Simulation summary

Formula  Space group  Case  Theory  Remark  Result  experiment
ZrVC₂  R-3m, #166  -  PBEsol  -  a-axis lattice constant 3.116 Å; c 15.21 Å; crystal density 6.473 g/cm^3; ⟨d_NN⟩ 2.166 Å  -
Ti₈CN₃  P2/m, #10  -  PBE  -  theoretical energy gap 0.00 eV  -
ZrGe₃O₈  C222, #21  -3% biaxial strain in the (100) plane  PBE  -  electron effective mass m* 0.37 m0  -
manganous iodide  C2/m, #12  -0.8% uniaxial strain along [010]  SCAN  -  max. atomic spin moment m_s 4.450 μ_B  unstrained MnI2 (CdI2 type, P-3m1): ordered moment 4.6 μB (for Mn, helimagnetic phase)
Mo3InTe3  P63/m  +1.5% biaxial strain in the (0001) plane  r²SCAN  -  a-axis lattice constant 9.762 Å; c 4.577 Å; crystal density 6.907 g/cm^3; ⟨d_NN⟩ 2.869 Å; d_min(Mo–first shell) 2.637 Å; longest center-to-vertex distance in the Mo coordination polyhedron 2.885 Å  unstrained Mo3InTe3 (P63/m): a = 9.381 Å
YInSc₂O₆  R32, #155  at 16 GPa  PBEsol  -  a-axis lattice constant 5.454 Å; c 13.05 Å; crystal density 5.774 g/cm^3; ⟨d_NN⟩ 2.025 Å; d_min(Y–first shell) 2.110 Å; longest center-to-vertex distance in the Y coordination polyhedron 2.110 Å  -
CdGeN2  P21/c  -  SevenNet-0 (machine-learned potential)  -  G_H 41.46 GPa; Young's modulus (Voigt–Reuss–Hill average) 110.8 GPa; ν_H 0.336; speed of sound (longitudinal, polycrystalline) 5.242 km s⁻¹; polycrystalline shear wave velocity 2.603 km s⁻¹; Debye temperature from elastic constants 357.0 K  -
14H-SiC  P3m1  +3% biaxial strain in the (10-10) plane, other dimensions held  PBEsol  doubtful  E(ε) − E(0) 30.16 meV per atom  -
Al₂AsSb  P3m1, #156  -  LDA  -  volume per atom 25.3 Å³ per atom  -
hexagonal tripotassium bismuthide  P6₃/mmc, #194  -  LDA  -  volume per atom 41.4 Å³ per atom  volume 45.17 Å³/atom (diffraction)
Ti₃TaNb₂C₆  P2/m, #10  +1.5% shear strain between [100] and [001]  PET-OMat-S (machine-learned potential)  -  E(ε) − E(0) 1.468 meV per atom; shear stress τ 2.880 GPa  -
Al₆Te₃Se₂S  -  sheet  PBE+D3(BJ)  -  ⟨d_NN⟩ 2.495 Å; distance between the outermost atomic planes 14.82 Å; a-axis lattice constant 3.882 Å; lattice constant b 10.11 Å; Al-site bond length averaged over the 4 nearest neighbours 2.557 Å  -
TaW₂ReSe₈  Pmm2, #25  -1.6% uniaxial strain along [001]  PBE  -  net magnetization 0.00 Bohr magnetons per atom  -
aluminum orthotantalate  C2/c, #15  at 3 GPa  r²SCAN  doubtful: it includes the strain energy of another functional's geometry  enthalpy difference with respect to the P-4m2 structure -176.4 meV per atom  -
FePtNi₂  P-6m2, #187  -  PBE  -  a-axis lattice constant 2.636 Å; c 8.385 Å; crystal density 12.12 g/cm^3; ⟨d_NN⟩ 2.522 Å; d_min(Fe–first shell) 2.484 Å; longest center-to-vertex distance in the Fe coordination polyhedron 2.636 Å  -
BiSb₃S₆  -  sheet, +1.6% biaxial strain in its plane  PBE+D3(BJ)  -  CBM depth below vacuum 5.24 eV  -